Formula, Symmetry, expt., Method, Photon energy at which the absorption coefficient reaches 10 μm⁻¹ [eV], Reflectance at 589 nm [%], Real refractive index (589 nm), Optical extinction coefficient at a wavelength of 589 nm, Real refractive index (193 nm), Optical extinction coefficient at a wavelength of 193 nm
Ga2Se3, Pnma, Ga2Se3 (F-43m): refractive index = 2.7 (Wemple-DiDomenico fit to the index from reflectance below the gap), mBEEF, 2.917, 23.84, 2.908, 0.036, 2.271, 2.111